DFT results

crystal & symmetry & observed & theory & remark & highest optical phonon frequency at Γ [cm^-1] \\
\hline
EuGe2-type CaSi$_2$ & P$\bar{3}$m1 & CaSi2 (layered Zintl phase, R-3m): highest zone-centre phonon 415 cm⁻¹ (powder, Raman spectroscopy) & LDA & without LO-TO splitting & 440 \\